Simulation summary

Calculations on In₂Cr₂O₇ in R-3m with PBE+U yield a lattice constant a of 6.961 Å and a lattice constant c of 17.74 Å. In experiments on NiSi (Pnma), the volume is 12.09 Å³/atom (diffraction). Calculations on B20 NiSi in P213 with DFT-PBE yield a volume of 11.5 Å³/atom. With EAM (force field), we obtain for Mg₂Pd in P6₂22 (remark: doubtful: it relaxed to a cell whose proportions differ from the given one's by over 8%) a volume of 20.5 Å³/atom. Calculations on CoFe in Pm-3m (+3% uniaxial strain along [111]) with MACE-MPA-0 (machine-learned potential) yield an energy relative to the unstrained cell of 10.85 meV/atom and a uniaxial stress, positive in tension of 9.698 GPa. With DFT (r2SCAN), we obtain for body-centered cubic Zr (at 1 GPa) a density of states within about 0.2 eV of the Fermi level of 1.733 states/eV per atom and a mean Fermi velocity of 4.151 10⁵ m/s. Calculations on NbZrSnO₆ in P3m1 with MACE-MPA-0 (machine-learned potential) yield a bulk modulus of 143 GPa. Calculations on BaPbTi2O6 in Pmm2 with DFT-PBEsol yield a volume of 12.7 Å³/atom. Calculations on TiZrS₂Se₂ in P-3m1 (on the lattice of HfZrS2Se2) with PBE+D3(BJ) yield a mean distance to the nearest neighbour of 2.581 Å and a mean distance from the Ti site to its 6 nearest neighbours of 2.486 Å. Calculations on AlBAsSb in R3m with PBE+D3(BJ) yield a volume of 20.7 Å³/atom. When SiC (F-43m) is measured, the formation enthalpy is -73.1 kJ/mol (give or take 0.033, at 298 K). With DFT-PBE, we obtain for 14H-SiC in P3m1 (remark: doubtful: it includes the strain energy of another functional's geometry) a formation energy of -0.24 eV/atom. With PBE0@PBE, we obtain for a sheet of Mo3Se5Te (remark: doubtful) an electron affinity of 3.10 eV. Calculations on cementite-type Co₃C (-3.6% uniaxial strain along [100], other dimensions held) with DFT-PBEsol yield a net magnetic moment of 0.66 μB/atom. With HSEsol, we obtain for SrSbFeMnO₆ in R3 a net magnetic moment of 0.80 μB/atom. In experiments on ZrZn2 (Fd-3m), the volume is 16.86 Å³/atom (diffraction). Calculations on C15 ZrZn2 in Fd-3m with DFT-PBE yield a volume of 16.5 Å³/atom. With DFT-PBE, we obtain for Co2NiSn2S2 in C2/m (-1% uniaxial strain along [001]) a density of states within about 0.2 eV of the Fermi level of 0.858 states/eV per atom, an energy relative to the unstrained cell of 0.615 meV/atom and a uniaxial stress, positive in tension of -1.256 GPa. Calculations on WMo₆C₇ in P-6m2 (+1.6% biaxial strain in the (11-20) plane) with DFT (r2SCAN) yield a density of states within about 0.4 eV of the Fermi level of 0.200 states/eV per atom, an energy relative to the unstrained cell of 13.25 meV/atom and a mean in-plane stress, positive in tension of 12.72 GPa. With DFT-PBEsol, we obtain for Mn₃GaN in Pm-3m (+1.6% biaxial strain in the (001) plane, other dimensions held) a net magnetic moment of 0.59 μB/atom. With PBEsol+D3, we obtain for MgSnO₂ in P4mm (remark: doubtful: it includes the strain energy of another functional's geometry) a formation energy of -1.83 eV/atom. As measured, unstrained Co (hexagonal, P63/mmc) has a saturation moment per atom of 1.71 μB (low temperature). With DFT (LDA), we obtain for alpha-Co in P6₃/mmc (+3.6% biaxial strain in the (0001) plane, other dimensions held) a net magnetic moment of 1.58 μB/atom. With DFT-PBEsol, we obtain for ScAlO3 perovskite in Pnma (-1.5% uniaxial strain along [001]) an energy relative to the unstrained cell of 2.203 meV/atom and a uniaxial stress, positive in tension of -4.756 GPa. Calculations on MoNbSe₄ in P-6m2 (at 8 GPa) with PBE+rVV10L yield a density of states within about 0.2 eV of the Fermi level of 0.430 states/eV per atom. When unstrained Sr3P2O8 (R-3m) is measured, the volume is 12.69 Å³/atom (diffraction). With DFT (r2SCAN), we obtain for α-Sr3P2O8 in R-3m (+1% uniaxial strain along [11-20]) a volume of 12.9 Å³/atom. With DFT-PBE, we obtain for 2H-SiGe a longitudinal speed of sound in a polycrystal of 6.251 km/s, a transverse speed of sound in a polycrystal of 3.836 km/s and an elastic Debye temperature of 449.2 K. Calculations on InGaAlAs₃ in Fdd2 with PBE+D3(BJ) yield a hole mass (harmonic mean over directions) of 0.117 m_e. With WC, we obtain for PdAuSn₈ in C222 a volume of 24.7 Å³/atom. Calculations on Hf₂SeSF₄ in P4/mmm (+1.8% shear strain between [001] and [110]) with DFT-PBE yield an energy relative to the unstrained cell of 0.535 meV/atom and a shear stress of 0.441 GPa. Calculations on GaAlNSb in P3m1 with DFT-PBE yield a formation energy of -0.06 eV/atom. Calculations on TiSi₅C₆ in P3m1 (-1% uniaxial strain along [11-20]) with DFT-PBEsol yield an energy relative to the unstrained cell of 1.443 meV/atom and a uniaxial stress, positive in tension of -4.092 GPa. With GFN1-xTB (tight binding), we obtain for SnSi₂ in Imma (+4.5% shear strain between [100] and [001]) an energy relative to the unstrained cell of 6.558 meV/atom and a shear stress of 1.861 GPa. With SevenNet-l3i5 (machine-learned potential), we obtain for InGaAl₂S₅O in P1 (+1.5% biaxial strain in the (001) plane) an energy relative to the unstrained cell of 3.262 meV/atom and a mean in-plane stress, positive in tension of 1.739 GPa. With DFT-PBE, we obtain for TiNiCuAl in P4mm (-1.2% biaxial strain in the (001) plane) a lattice constant a of 2.844 Å, a lattice constant c of 6.587 Å, a density of 6.144 g/cm³, a mean distance to the nearest neighbour of 2.539 Å, a shortest distance from Al to its first shell of neighbours of 2.484 Å and a longest distance from Al to its first shell of neighbours of 2.565 Å. Experiment gives LaNiBN (P4/nmm) a volume of 13.29 Å³/atom (diffraction). With PET-MAD-S 1.6 (machine-learned potential), we obtain for LaNiBN in P4/nmm a volume of 12.9 Å³/atom.